According to r²SCAN+U, Fe₁₁Ti₄O₂₀ (space group C2/c) has a theoretical electronic band gap of 1.14 eV.
At the DD-r²SCANH with spin-orbit coupling level, silver selenide (space group P4/nmm) shows a theoretical electronic band gap of 1.97 eV. In the lab, Ag2Se (phase not stated) shows a band gap of 0.15 eV (298 K, direct).
According to r²SCAN, Ba₂Ge₂Bi (space group P2₁/m) has a theoretical electronic band gap of 0.59 eV.
According to GW (G0W0@HSE06), K₄CdO₃ (space group Imm2) has a theoretical electronic band gap of 3.57 eV.
At the r²SCAN level, Mg₂InC (space group C2/m) shows a theoretical electronic band gap of 0.00 eV.
According to r²SCAN+U, Ni₂Ga₂O₅ (space group Cm) has a theoretical electronic band gap of 2.38 eV.
According to LDA, Ti₂W₅Fe₆ (space group R3̄m) has a theoretical electronic band gap of 0.00 eV.
At the r²SCAN+rVV10 level, InVTe₃ (space group P2₁/m) shows a theoretical electronic band gap of 0.45 eV.
At the r²SCAN+rVV10 level, NiCoSnS₄ (space group P4₁22) (NSP calculation) shows a theoretical electronic band gap of 0.00 eV.
According to HSE06, Ca₃Al₂As₄ (space group C2/m) has a theoretical electronic band gap of 1.31 eV.
At the r²SCAN+U level, CaCu₅O₆ (space group P4₂/mmc) shows a theoretical electronic band gap of 1.24 eV.
At the r²SCAN+U level, Mo₂Si₂O₇ (space group C2/m) shows a theoretical electronic band gap of 4.07 eV.
At the r²SCAN level, HfAl₃Si (space group Cmcm) (NSP calculation) shows a theoretical electronic band gap of 0.00 eV.
At the HSE06 level, RbKBa₅MgFe₄W₂O₁₉ (space group P3m1) shows a theoretical electronic band gap of 3.32 eV.
At the HSE06 level, Ca₅P₃ (space group P6₃/mcm) shows a theoretical electronic band gap of 0.00 eV.
According to HSE06, tantala (space group I4₁/amd) has a theoretical electronic band gap of 3.80 eV. As measured, Ta2O5 (phase not stated) has a band gap of 3.9 eV.
At the HSE06 level, Cd2TeSe (space group I-42d) shows a theoretical electronic band gap of 1.47 eV.
At the r²SCAN level, Cr₂Hg₂C (space group P3̄m1) shows a theoretical electronic band gap of 0.00 eV.
At the GW (G0W0@HSE06) level, Rb₂CdOF₂ (space group Immm) shows a theoretical electronic band gap of 3.89 eV.
At the HSE06 level, strontium peroxide (space group P6̄m2) shows a theoretical electronic band gap of 3.74 eV.
According to HSE06, CsCe(BO3)F2 (space group P-1) has a theoretical electronic band gap of 3.58 eV.
At the HSE06 level, Sr₂Sn (space group Pnma) shows a theoretical electronic band gap of 0.59 eV.
According to HSE06, BaSr2Be6Al3As9 (space group P63) has a theoretical electronic band gap of 0.61 eV.
According to r²SCAN, Co2Ni3In (space group P3m1) has a theoretical electronic band gap of 0.00 eV.
At the r²SCAN+rVV10 level, YHfSnN3 (space group C2/m) shows a theoretical electronic band gap of 0.00 eV.
At the HSE06 level, K₂CuBi (space group Cmcm) shows a theoretical electronic band gap of 1.39 eV.
At the r²SCAN level, LaCu₅Si (space group P2₁/m) shows a theoretical electronic band gap of 0.00 eV.
According to HSE06, zinc blende magnesium selenide has a theoretical electronic band gap of 3.62 eV. Experimentally, MgSe (F-43m) has a band gap of 4.0 eV (zincblende).
At the r²SCAN level, V₂FeIr (space group P4/nmm) shows a theoretical electronic band gap of 0.00 eV.
At the HSE06 level, MgW₂CN₂ (space group P6₃/mmc) (remark: without spin-orbit coupling) shows a theoretical electronic band gap of 0.00 eV.
According to HSE06, K₃CrH₇ (space group Fmm2) has a theoretical electronic band gap of 4.64 eV.
At the r²SCAN+U level, ordered Zr₀.₅Ti₀.₅O₂ (space group P2/c) shows a theoretical electronic band gap of 3.63 eV. Experiment gives Zr0.5Ti0.5O2 (alloy, Pbcn) a band gap of 3.65 eV (diffuse reflectance at room temperature).